Simulation summary

Formula  Symmetry  Functional  Theoretical Eg [eV]  observed
K3Cu3Th2S7  Cmcm  vdW-DF-cx  1.37  optical gap 2.49 eV (at an unstated temperature, by optical spectroscopy)